Computed values

monoclinic AgZn2AlSeS3 (Cm) / r2SCAN meta-GGA / formation energy from the elements -0.91 eV atom⁻¹
tetragonal MgLaAuGe2 (I-4m2) / PET-MAD-S 1.6 (machine-learned potential) / VRH shear modulus G 38.44 GPa / Young's modulus E in the Hill approximation 98.68 GPa / C11 135.5 GPa / C12 44.56 GPa / C13 51.34 GPa / C33 118.8 GPa
LiFePb2O6 (R3) / PBEsol+DMFT / maximum long-time d-shell magnetic moment in the paramagnetic phase 1.333 μB / highest instantaneous on-site magnetic moment of the d electrons 1.912 μB / quasiparticle mass enhancement 1/Z 3.266
LaBiCu2O2Te2 (P4mm) / GGA-PBEsol (remark: without LO-TO splitting) / highest-frequency Γ mode without LO–TO splitting 398 cm⁻¹
M-YTaO4 (C2/c) / HSE06 hybrid DFT / average volume per atom 12.2 Å3/atom [measured: YTaO4 (P2/c): volume 12.25 Å³/atom (diffraction)]
MoCd4 (Im-3m), on the lattice of MoIn4 / WC (remark: without LO-TO splitting) / highest-frequency Γ mode without LO–TO splitting 241 cm⁻¹
cubic VAu7 (Fm-3m), keeping the VRh7 lattice / r2SCAN meta-GGA / net spin moment 0.44 Bohr magnetons per atom
orthorhombic Cd5Hg2S6Se (Imm2) / r2SCAN-L / calculated energy gap 0.52 eV
rhombohedral Al5P2As2Bi (R3m), under biaxial strain of -1.5% in the (0001) plane, other dimensions fixed / PET-OMAD-S (machine-learned potential) (remark: without LO-TO splitting) / highest-frequency Γ mode without LO–TO splitting 445 cm⁻¹
monoclinic K2HgBrCl3 (Cm) / PET-OMat-S+D3(BJ) (machine-learned potential) / formation energy from the elements -1.59 eV atom⁻¹
half-Heusler MgPtSb (F-43m), biaxial ε∥ = -1%, (110) plane / PET-OMat-S (machine-learned potential) / strain energy per atom 1.450 meV atom⁻¹ / half-trace of the in-plane stress tensor (compression negative) -1.142 GPa
orthorhombic ordered Hf0.5Ti0.5PtW (Imm2) / PET-OMat-S (machine-learned potential) / formation energy from the elements -0.35 eV atom⁻¹
rhombohedral ordered Mg0.5Zn0.5Se0.5Te0.5 (R3m) / r2SCAN meta-GGA / cell length a 4.275 Å / c-axis lattice parameter 20.90 Å / mass per unit volume 4.461 g/cm^3 / avg. NN distance rNN 2.539 Å / shortest Mg–X distance (X in the first shell) 2.584 Å / longest Mg bond length in the first coordination shell 2.812 Å
SrClI (P4/nmm) / r2SCAN+D3(BJ) / lowest zone-centre optic mode frequency (negative when imaginary) 60.75 cm⁻¹ / ε∞ (isotropic average) 3.692 / direction-averaged n(0) 1.921 / optical anisotropy Δn (ne − no) -0.010
tetragonal Zr2As (I4/mmm) / HSE06 hybrid DFT / compression modulus 129 GPa
Heusler TaCo2Ga, biaxial ε∥ = -3.6%, (001) plane / GGA-PBEsol / DOS within ~0.2 eV of EF 0.739 states/eV per atom / avg. Fermi velocity vF 2.492 10⁵ m/s / DOS spin polarization near EF 27.88 % / largest local magnetic moment (spin contribution) 0.590 μB / strain energy per atom 13.75 meV atom⁻¹ / half-trace of the in-plane stress tensor (compression negative) -1.840 GPa
tetragonal ScTa2Ga4 (I4/mmm) / GGA-PBEsol / electrical resistivity at 300 K 28.8 μΩ cm
tetragonal ordered Cs0.5Na0.5MgBi (P4mm) / M05-2X / calculated lowest direct band-gap energy E_dir 2.776 eV
monoclinic LiO2Cl (C2/c) / PBEsol+D3 / harmonic average of the effective mass of holes over crystal directions 2.256 m0
CsBrF2 (Pnnm), +0.5% biaxial strain in the (010) plane / DD-r2SCANH / calculated lowest direct band-gap energy E_dir 8.049 eV
tetragonal ordered Zn2Se0.5S0.5Po (I-4), uniaxial strain ∥ [110]: +1% / GAM / strain energy per atom 0.365 meV atom⁻¹ / applied uniaxial stress (σ > 0 for tension) 0.507 GPa
cubic MgScIrPb (F-43m) / WC / average volume per atom 18.3 Å3/atom
MoAs2 (C2/m), started as C2 / PET-OMAD-S (machine-learned potential) / VRH shear modulus G 83.85 GPa / Young's modulus E in the Hill approximation 210.7 GPa / total energy with respect to the C2/m structure 0.00 meV atom⁻¹ / Poisson's ratio (Hill) 0.256 / longitudinal sound velocity vl (polycrystalline) 5.578 km s⁻¹ / transverse elastic wave velocity in the polycrystal 3.193 km s⁻¹
TiPtSi (F-43m), at 3 GPa / LDA+SOC / calculated energy gap 0.63 eV
monoclinic Y2ZnAl6 (C2/m) / r2SCAN+SOC / average volume per atom 19.0 Å3/atom
Ba2BiNbO6 (C2/m) / DD-RSH-CAM / calculated lowest direct band-gap energy E_dir 3.796 eV [measured: Ba2BiNbO6 (double perovskite, R-3): smallest direct gap 3.24 eV (film, UV-vis transmission and reflection)]
AgNCO (Cmcm) / HSE06+D3 (remark: doubtful: it relaxed to a cell whose proportions differ from the given one's by over 8%) / calculated energy gap 3.59 eV [measured: optical gap 4.0 eV (optical)]
rhombohedral AgGaS2 (R3m) / DFT-LDA / formation energy from the elements -0.44 eV atom⁻¹ [measured: AgGaS2 (I-42d): formation enthalpy -302.8 kJ/mol (298 K, EMF)]
Hf2MnPd (Fm-3m) / r2SCAN meta-GGA / DOS within ~0.2 eV of EF 0.861 states/eV per atom / avg. Fermi velocity vF 3.515 10⁵ m/s / VRH shear modulus G 59.12 GPa / Young's modulus E in the Hill approximation 158.9 GPa / C11 248.6 GPa / C12 130.6 GPa
tetragonal LaRhAu2 (I4/mmm) / mBEEF / formation energy from the elements -0.64 eV atom⁻¹
monoclinic ordered CuIn0.5Ga0.5Se1.5S0.5 (Cm) / PET-OMat-S (machine-learned potential) / VRH shear modulus G 25.02 GPa / Young's modulus E in the Hill approximation 65.89 GPa / frequency of the highest optical mode at Γ in the computed cell 297.9 cm⁻¹ / mixing energy relative to Cu2InGaS4 and Cu2InGaSe4 in the I-42m structure 3.035 meV atom⁻¹ / Poisson's ratio (Hill) 0.316 / longitudinal sound velocity vl (polycrystalline) 4.214 km s⁻¹
MgSc2Sn (P4/mmm) / revTPSS / DOS within ~0.2 eV of EF 1.058 states/eV per atom / avg. Fermi velocity vF 2.690 10⁵ m/s